r²SCAN shifted to the HSE06 gap run on Ba₃RuO₆ [P2₁/c] finished: long-wavelength limit of the optical refractive index n∞ = 2.81, high-frequency dielectric constant ε∞ = 7.89, refractive index at 589 nm = 2.56, optical anisotropy Δn in the long-wavelength limit = 0.699, birefringence (λ = 589 nm) = 1.607, direct optical absorption onset E_onset at 1 μm⁻¹ = 1.36 eV
r²SCAN shifted to the HSE06 gap run on EuCuSeF [P4/nmm] finished: long-wavelength limit of the optical refractive index n∞ = 2.42, high-frequency dielectric constant ε∞ = 5.87, refractive index at 589 nm = 2.64, optical anisotropy Δn in the long-wavelength limit = 0.133, birefringence (λ = 589 nm) = 0.211, direct optical absorption onset E_onset at 1 μm⁻¹ = 2.26 eV
r²SCAN+rVV10 shifted to the HSE06 gap run on Hg2SnBr6 [P-1] finished: long-wavelength limit of the optical refractive index n∞ = 2.21, high-frequency dielectric constant ε∞ = 4.91, refractive index at 589 nm = 2.38, optical anisotropy Δn in the long-wavelength limit = 0.190, birefringence (λ = 589 nm) = 0.185, direct optical absorption onset E_onset at 1 μm⁻¹ = 2.63 eV
r²SCAN+rVV10 shifted to the HSE06 gap run on C₄H₁₂CuN₁₀O₈ [P2₁/c] finished: long-wavelength limit of the optical refractive index n∞ = 1.84, high-frequency dielectric constant ε∞ = 3.40, refractive index at 589 nm = 1.93, optical anisotropy Δn in the long-wavelength limit = 0.340, birefringence (λ = 589 nm) = 0.434, Abbe's number = 11
r²SCAN shifted to the HSE06 gap run on Ca3Ti2O7 [Pbcn] finished: long-wavelength limit of the optical refractive index n∞ = 2.10, high-frequency dielectric constant ε∞ = 4.41, refractive index at 589 nm = 2.16, optical anisotropy Δn in the long-wavelength limit = 0.044, birefringence (λ = 589 nm) = 0.048, Abbe's number = 24; vs measured: Ca3Ti2O7 (Cmc21): refractive index = 2.22 (at 589 nm, greatest principal value, annealed at 1200 C)
r²SCAN+rVV10 shifted to the HSE06 gap run on C4H7N2O3PZn [P212121] finished: long-wavelength limit of the optical refractive index n∞ = 1.66, high-frequency dielectric constant ε∞ = 2.75, refractive index at 589 nm = 1.68, optical anisotropy Δn in the long-wavelength limit = 0.118, birefringence (λ = 589 nm) = 0.127, Abbe's number = 44
r²SCAN+rVV10 shifted to the HSE06 gap run on Rh(NH₃)₃Cl₃ [P2₁/m] finished: long-wavelength limit of the optical refractive index n∞ = 1.81, high-frequency dielectric constant ε∞ = 3.26, refractive index at 589 nm = 1.84, optical anisotropy Δn in the long-wavelength limit = 0.033, birefringence (λ = 589 nm) = 0.038, Abbe's number = 33; vs measured: Rh(NH3)3Cl3 (phase not stated): refractive index = 1.766 (least principal value)
r²SCAN shifted to the HSE06 gap run on CuZnGaSe3 [Cm] finished: long-wavelength limit of the optical refractive index n∞ = 2.73, high-frequency dielectric constant ε∞ = 7.44, refractive index at 589 nm = 2.96, optical anisotropy Δn in the long-wavelength limit = 0.058, birefringence (λ = 589 nm) = 0.246, direct optical absorption onset E_onset at 1 μm⁻¹ = 1.31 eV
r²SCAN shifted to the HSE06 gap run on RbKTiO₃ [P2₁/m] finished: long-wavelength limit of the optical refractive index n∞ = 1.79, high-frequency dielectric constant ε∞ = 3.21, refractive index at 589 nm = 1.82, optical anisotropy Δn in the long-wavelength limit = 0.068, birefringence (λ = 589 nm) = 0.072, Abbe's number = 37
r²SCAN shifted to the HSE06 gap run on BaZnP₂O₇ [P1̄] finished: long-wavelength limit of the optical refractive index n∞ = 1.67, high-frequency dielectric constant ε∞ = 2.78, refractive index at 589 nm = 1.68, optical anisotropy Δn in the long-wavelength limit = 0.026, birefringence (λ = 589 nm) = 0.027, Abbe's number = 75
r²SCAN shifted to the HSE06 gap run on HoSeF [Pnma] finished: long-wavelength limit of the optical refractive index n∞ = 2.19, high-frequency dielectric constant ε∞ = 4.78, refractive index at 589 nm = 2.28, optical anisotropy Δn in the long-wavelength limit = 0.223, birefringence (λ = 589 nm) = 0.267, Abbe's number = 17
r²SCAN+rVV10 shifted to the HSE06 gap run on Tl₃PrY₂Se₆ [C2/m] finished: long-wavelength limit of the optical refractive index n∞ = 2.72, high-frequency dielectric constant ε∞ = 7.42, refractive index at 589 nm = 2.99, optical anisotropy Δn in the long-wavelength limit = 0.076, birefringence (λ = 589 nm) = 0.101, direct optical absorption onset E_onset at 1 μm⁻¹ = 2.75 eV
r²SCAN+rVV10 shifted to the HSE06 gap run on KGeICl₂ [P2₁/m] finished: long-wavelength limit of the optical refractive index n∞ = 2.08, high-frequency dielectric constant ε∞ = 4.31, refractive index at 589 nm = 2.25, optical anisotropy Δn in the long-wavelength limit = 0.558, birefringence (λ = 589 nm) = 0.868, direct optical absorption onset E_onset at 1 μm⁻¹ = 3.01 eV
r²SCAN+rVV10 shifted to the HSE06 gap run on PbTe [P6₃/mmc] finished: long-wavelength limit of the optical refractive index n∞ = 4.22, high-frequency dielectric constant ε∞ = 17.8, refractive index at 589 nm = 7.05, optical anisotropy Δn in the long-wavelength limit = 0.502, birefringence (λ = 589 nm) = 2.115, direct optical absorption onset E_onset at 1 μm⁻¹ = 1.40 eV; vs measured: PbTe (Fm-3m): refractive index = 5.48 (at 18520 nm), electronic permittivity = 32.8
r²SCAN shifted to the HSE06 gap run on Ba₂Cu₃ZnF₁₄ [C2/c] finished: long-wavelength limit of the optical refractive index n∞ = 1.89, high-frequency dielectric constant ε∞ = 3.59, refractive index at 589 nm = 2.42, optical anisotropy Δn in the long-wavelength limit = 0.346, birefringence (λ = 589 nm) = 1.250, direct optical absorption onset E_onset at 1 μm⁻¹ = 2.03 eV
r²SCAN shifted to the HSE06 gap run on RbP₄N₇ [Pnma] finished: long-wavelength limit of the optical refractive index n∞ = 1.95, high-frequency dielectric constant ε∞ = 3.80, refractive index at 589 nm = 1.98, optical anisotropy Δn in the long-wavelength limit = 0.037, birefringence (λ = 589 nm) = 0.041, Abbe's number = 48